HSE06@PBE gives InYBa2Se5 (Cmc2_1) (+1% biaxial strain in the (001) plane, other dimensions held) a calculated band gap of 1.97 eV. When unstrained InYBa2Se5 (Cmc21) is measured, the band gap is 2.31 eV (powder, diffuse reflectance).